Computed values

[DFT-PBEsol] ZnS (#8), lithium replacing zinc (Li_{Zn}) (site 5 of 5), site fraction 1/15: substitution energy E_sub = 0.51 eV
[PET-OMat-S (machine-learned potential)] MnZnOS (#156): average volume per atom = 17.2 A^3/atom
[HSE06@PBE] 4H-SnS2 (P63mc), sheet, 2 layers: computed VBM–CBM gap = 2.23 eV; vs experiment: bulk SnS2 (4-layer polytype, P63mc): band gap 2.22 eV (optical absorption)
[DFT (LDA)] rhombohedral Bi2Se3, ultrathin sheet, 1-layer-thick film: IP = 6.13 eV
[DFT-PBEsol] WGeSi (#123): lattice parameter along the a axis = 3.257 Å, unit cell dimension c = 8.015 Å
[DFT-PBEsol] Pb3GeSn2(010) surface (#44), 20.9 Å thin film: specific surface energy = 0.53 J m⁻²
[DFT-PBE] YAlO3(11-20) surface (#167), 5.3 Å thin film: conduction band minimum below the vacuum level = 2.30 eV
[PBE0] Ba3Zr2Nb2O12 (R-3m): computed VBM–CBM gap = 4.24 eV
[DFT (LDA)] beta-Ge3N4 (remark: doubtful: it includes the strain energy of another functional's geometry): enthalpy of formation = -0.46 eV/atom; vs experiment: Ge3N4 (phase not stated): formation enthalpy -65.3 kJ/mol (298 K)
[DFT-PBE] InAlPSb(11-20) surface (#160), 4.3 Å thin film: conduction band minimum below the vacuum level = 3.71 eV
[MACE-MPA-0 (machine-learned potential)] Pt6NiPdSi8 (#6): compression modulus = 180 GPa
[DFT-PBEsol] GaVC2 (#160), neutral gallium on the vanadium site (Ga_{V}), 28-site supercell: mean outward NN displacement Δr around the defect = 0.100 Å, largest displacement magnitude among host-lattice atoms = 0.141 Å